First-principles data

Calculations on MgZnC (magnesium zinc carbide) (space group P4/mmm, no. 123) ((4+4) SL) with HSE06 yield a ρ of 4.562 g/cc, a mean NN distance of 2.287 Å, a cell parameter a of 3.746 Å, a length of lattice vector c of 21.10 Å, a Mg–neighbour distance averaged over the 4 closest atoms of 2.304 Å and a Zn–neighbour distance averaged over the 4 closest atoms of 2.278 Å. Calculations on CdCN2 (space group R-3m) with r2SCAN+D3(BJ) yield an optical absorption threshold at 10 per micron of 4.411 eV, an optical reflectivity at a wavelength of 589 nm of 13.32 %, a n(589 nm) of 2.150, an optical constant k at λ = 589 nm of 0.000, a n(193 nm) of 1.984 and an optical constant k at λ = 193 nm of 1.248. Calculations on B1 burnt lime with MVS yield an average electron effective mass of 0.56 m_0. In experiments on CaO (phase not stated), the electron mass is 0.5 m_e (700 K, Hall mobility). Calculations on 3R-copper scandium oxide with DSH yield an optical absorption threshold at 10 per micron of 4.604 eV, an optical reflectivity at a wavelength of 589 nm of 13.10 %, a n(589 nm) of 2.135, an optical constant k at λ = 589 nm of 0.000, a n(193 nm) of 2.010 and an optical constant k at λ = 193 nm of 1.101. With PBEsol+D3, we obtain for Al₂Ga₂N₂PAs (space group Amm2, no. 38) ((1+1) SL) an electronic DOS in a window of about ±0.4 eV centered on the Fermi energy of 0.097 states/eV per atom. With MACE-MPA-0 (machine-learned potential), we obtain for Ba₂Sr₂SbBiO (space group Cm, no. 8) ((2+2) SL) a modulus of rigidity (Hill average) of 19.67 GPa, a VRH Young's modulus of 48.88 GPa, a ν (Hill average) of 0.242, a longitudinal sound speed in the polycrystalline material of 3.272 km s⁻¹, a v_t (polycrystal) of 1.908 km s⁻¹ and a Debye temperature from elastic constants of 192.7 K. Calculations on intermetallic NbWFe₂Co₈ (space group P4̄m2, no. 115) ((1+1) SL) with r2SCAN yield an electronic DOS in a window of about ±0.4 eV centered on the Fermi energy of 1.053 states/eV per atom, a spin polarisation near the Fermi level of -52.21 % and a largest local magnetic moment (spin contribution) of 2.827 Bohr magnetons. With r2SCAN, we obtain for Co₂CuPtNi₂Si₆ (space group Pm, no. 6) ((1+1) SL) a volume per atom of 13.2 Å^3/atom. With r2SCAN, we obtain for KRbBr₂F₂ (space group Cmmm, no. 65) ((1+1) SL) a directional harmonic mean hole mass ⟨1/m_h*⟩⁻¹ of 2.077 m_0. Calculations on intermetallic PtPdNiGa (space group Pmmm, no. 47) with PBEsol+SOC yield a theoretical energy band gap of 0.00 eV. Calculations on CdTeSe₂ (space group C2/m, no. 12) with HSE06 (remark: doubtful: it includes the strain energy of another functional's geometry) yield a formation energy from the elements of -0.24 eV per atom. With PBEsol, we obtain for intermetallic RhAl₂ (space group Fm3̄m, no. 225) an electronic DOS in a window of about ±0.4 eV centered on the Fermi energy of 0.456 states/eV per atom. With DD-r2SCANH, we obtain for SrCaMo2O8 (space group I-4) (1 + 1 superlattice) a theoretical energy band gap of 6.16 eV. Calculations on WC-type zirconium monotelluride with LDA yield an electronic DOS in a window of about ±0.4 eV centered on the Fermi energy of 0.306 states/eV per atom. Calculations on MgCo₂Zn₃SnSi (space group P3m1, no. 156) ((1+1) SL) with AM05 yield an electronic DOS in a window of about ±0.4 eV centered on the Fermi energy of 0.412 states/eV per atom. Calculations on intermetallic V₄PdIn (space group Cmmm, no. 65) with PET-OMAD-S (machine-learned potential) yield a modulus of rigidity (Hill average) of 58.12 GPa, a VRH Young's modulus of 155.8 GPa, a highest Γ-point phonon frequency of the simulation cell of 327.4 cm^-1, a ν (Hill average) of 0.340, a longitudinal sound speed in the polycrystalline material of 5.431 km s⁻¹ and a v_t (polycrystal) of 2.672 km s⁻¹. Calculations on Zr2Cu2SiGeP2 (space group P21/m) (2 + 2 superlattice) with PET-OMAD-S (machine-learned potential) yield a compression modulus of 134 GPa. With WC, we obtain for EuHCl (space group P4/nmm) a net magnetic moment μ of 2.33 Bohr magnetons per atom. With HSE06, we obtain for post-perovskite magnesium metagermanate (space group Cmcm, no. 63) a theoretical energy band gap of 4.71 eV. As measured, MgGeO3 (Pbca) has an optical gap of 5.68 eV (polycrystal, 295 K, diffuse reflectance). With PET-MAD-S 1.6 (machine-learned potential), we obtain for Pb₃SeSI₂ (space group Cm, no. 8) ((1+1) SL) a modulus of rigidity (Hill average) of 8.98 GPa, a VRH Young's modulus of 22.98 GPa, a highest Γ-point phonon frequency of the simulation cell of 200.1 cm^-1, a ν (Hill average) of 0.280, a longitudinal sound speed in the polycrystalline material of 2.149 km s⁻¹ and a v_t (polycrystal) of 1.188 km s⁻¹. Calculations on NaAgCdSeS (space group P3m1, no. 156) ((3+3) SL) with r2SCAN yield a formation energy from the elements of -0.73 eV per atom. Calculations on intermetallic Y₄PdPtAl₂ (space group Pmm2, no. 25) ((1+1) SL) with PBEsol yield a volume per atom of 22.7 Å^3/atom. Calculations on Ce₂Au₂SiGe (space group P3m1, no. 156) ((1+1) SL) with r2SCAN yield a largest local magnetic moment (spin contribution) of 0.729 Bohr magnetons. With r2SCAN, we obtain for Ni₂AlSi₂ (nickel aluminum silicide) (space group P3̄m1, no. 164) a ρ of 5.324 g/cc, a mean NN distance of 2.280 Å, a cell parameter a of 3.936 Å, a length of lattice vector c of 4.663 Å and a Ni–neighbour distance averaged over the 11 closest atoms of 2.502 Å.